Calculated properties

| Compound | Space group | Case | Theory | Remark | Valence band maximum below the vacuum level [eV] | experiment |
|---|---|---|---|---|---|---|
| Sc2AlN3 | I4/mmm | (001) surface, 13.1 Å film | PW91 | - | 3.14 | - |
| B2NP | - | thin film exposing the (11-20) face, ~7 Å thick, indexed on the ordered crystal's axes, outermost P replaced by Sb | HSE06@PBE | - | 4.80 | - |
| ordered PbS0.5Se0.5 (110) surface | P4/mmm | 12.0 Å slab | DFT (LDA) | - | 4.74 | - |
| chalcopyrite CuInS2 | I-42d | (110) surface, 7.8 Å film | DFT (PBE) | - | 5.09 | CuInS2 (I-42d): ionisation energy = 5.05 eV |
| β-tin nitride (0001) surface | P63/m | 3.5 Å slab | DFT (r2SCAN) | - | 6.30 | Sn3N4 (Fd-3m): ionisation energy = 5.9 eV (film) |
| Al2GaN4Sc (110) surface | P4mm | 8.6 Å slab | DFT (PBE) | - | 4.10 | - |
| α-GeSe | Pnma | sheet, 1 layer | rev-vdW-DF2 | - | 4.68 | GeSe (orthorhombic (GeS-type, Pnma)): ionisation energy = 5.47 eV (photoemission) |
| alpha-PbO | P4/nmm | sheet, 3 layers | PBE0@PBE | - | 5.24 | - |
| lead bromide | P63mc | two-dimensional (2D) nanosheet, number of layers: 3 | HSE06@PBE | doubtful | 7.49 | - |
| BaCd2Sb2 | P-3m1 | (10-11) surface, 11.0 Å film | DFT (LDA) | - | 3.80 | - |
| ordered Hg0.5Mg0.5Te (11-20) surface | R3m | 4.6 Å slab | HSE06@PBE | - | 5.90 | - |
| Sb2Se2Te | R3m | two-dimensional (2D) nanosheet, number of layers: 3 | optB88-vdW | doubtful | 5.61 | - |